Li5TaSe5 (space group C2/m) / LAK / ΔEf -1.10 eV per atom
AlBN2 (space group P3m1) / MACE-MPA-0 (machine-learned potential) / mean atomic volume 8.3 Å³ per atom
Cs2Pt3S2Se2 (space group Fmm2, No. 42) / DFT (PBEsol) / lowest optical-branch frequency at the BZ center (negative for an imaginary mode) 45.81 1/cm
AlIrRuTi (space group P4mm, No. 99) / DFT (PBEsol) (remark: doubtful) / second-order elastic constant C44 123.0 GPa / νH 0.276 / speed of sound (longitudinal, polycrystalline) 6.072 km/s / isotropic aggregate VS 3.376 km/s / ΘD (elastic) 466.4 K
GeIn2O7Si (space group Cm, No. 8), biaxial ε∥ = +3.6%, (001) plane / DFT (PBEsol) / d_max from In to its first coordination shell 2.313 angstrom / lattice strain perpendicular to the (001) planes -3.820 %
F2HfN2Zr (space group P-4m2, No. 115), +3% [110] uniaxial strain, lateral dimensions fixed / DFT (PBEsol) / static dielectric constant ε0 37.2
LaO3Sc (space group P3m1, No. 156), with the lattice vectors of LaLuO3 / DFT (PBE) / average nearest-neighbour interatomic distance 2.204 angstrom / ⟨d⟩ from the Sc site to its 4 NNs 2.128 angstrom
FeNdNi4 (space group P-6m2, No. 187), external pressure of 12 GPa / DFT (PBEsol) / volume change -6.872 %
Na2O3Si (space group Cmc21, No. 36), biaxial ε∥ = +1%, (010) plane / WC / mean atomic volume 13.1 Å³ per atom; vs expt.: unstrained Na2O3Si (Cmc21): volume 12.58 Å³/atom (diffraction)
rock salt BaO / r2SCAN meta-GGA / bulk modulus B0 75 GPa; vs expt.: bulk modulus 72 GPa (powder)
AlAuMoRu (space group F-43m, No. 216), external pressure of 2 GPa / PET-OMat-S (machine-learned potential) / mean atomic volume 15.4 Å³ per atom
MgGeO2 (space group Pm) / rev-vdW-DF2 / crystallographic density Dx 3.674 g/cm^3 / average nearest-neighbour interatomic distance 1.914 angstrom / a-axis length 5.373 angstrom / unit cell dimension b 3.183 angstrom / cell length c 6.822 angstrom / angle β between the conventional lattice vectors a and c 92.19 degrees
Co2IrNiSi4 (space group Pm, No. 6) / DFT-LDA (remark: doubtful: it includes the strain energy of another functional's geometry) / ΔEf -0.67 eV per atom
LuO3Sc (space group R3m, No. 160) / MACE-MPA-0 (machine-learned potential) / lowest optical-branch frequency at the BZ center (negative for an imaginary mode) 110.3 1/cm
CoOPdS (space group R3m, No. 160), biaxial ε∥ = +2%, (11-20) plane / LAK / average band velocity magnitude at EF 4.624 10⁵ m/s / E_strain 10.63 meV per atom / avg. in-plane stress (+ = tension) 5.959 GPa
LiNaS (space group P63/mmc, No. 194) / PET-OMAD-S+D3(BJ) (machine-learned potential) / second-order elastic constant C44 34.27 GPa / νH 0.210 / speed of sound (longitudinal, polycrystalline) 5.983 km/s / isotropic aggregate VS 3.624 km/s / ΘD (elastic) 473.6 K
S2W, nanosheet / DFT (PBE) (remark: without LO-TO splitting) / top zone-centre optical mode 428 1/cm
NbN (space group Fm-3m) / DFT (PBE) / νH 0.312 / speed of sound (longitudinal, polycrystalline) 7.696 km/s / isotropic aggregate VS 4.023 km/s / ΘD (elastic) 604.0 K; vs expt.: Poisson's ratio 0.26 (sound velocity), Debye temperature 363 K (calorimetric, heat capacity); NbN (hexagonal epsilon-NbN, P63/mmc): longitudinal speed of sound 8.77 km/s (ceramic, 300 K, ultrasonic interferometry), transverse speed of sound 4.91 km/s (ceramic, 300 K, ultrasonic interferometry)
HgMgSeTe (space group R3m, No. 160) / PET-OMat-S (machine-learned potential) / bulk modulus B0 38 GPa
Sc2SeTe2, nanosheet, uniaxially strained in-plane by +3%, normal to a shortest lattice vector, remaining dimensions unchanged / r2SCAN meta-GGA / ionization potential (IP) 5.75 eV
beta-Ge3N4 (space group P63/m, No. 176), biaxial ε∥ = -0.75%, (0001) plane / PET-MAD-S 1.6 (machine-learned potential) / E_strain 1.731 meV per atom / avg. in-plane stress (+ = tension) -3.000 GPa
Ag4O4PbSr (space group C2, No. 5), biaxial ε∥ = +1.5%, (010) plane / DFT (PBE) / a-axis length 9.061 angstrom / unit cell dimension b 8.777 angstrom / cell length c 6.508 angstrom / crystallographic density Dx 6.830 g/cm^3 / average nearest-neighbour interatomic distance 2.147 angstrom / shortest Ag nearest-neighbour distance 2.089 angstrom
MgPb5S4Se2 (space group Amm2, No. 38) / rev-vdW-DF2 / ΔEf -0.65 eV per atom
As2Cl2Na3V (space group Fmm2, No. 42), external pressure of 0.5 GPa / vdW-DF-cx / calculated bandgap energy 0.30 eV